Simulation summary

## Sc2CuPd (Fm-3m)
SCAN results
density of states within about 0.2 eV of the Fermi level: 0.642 states/eV per atom
mean Fermi velocity: 5.601 10⁵ m/s

## Zn2Cd3HgO6 (P1)
DFT (PBEsol) results
formation energy: -1.02 eV/atom

## SrGa2Te4 (I422)
r²SCAN+D3(BJ) results
volume: 32.6 Å³/atom
experimental value: SrGa2Te4 (Cccm): volume = 32.54 Å³/atom (diffraction)

## Nb4CuAgAl6 (C2/m)
r²SCAN+rVV10 results
density of states within about 0.4 eV of the Fermi level: 0.417 states/eV per atom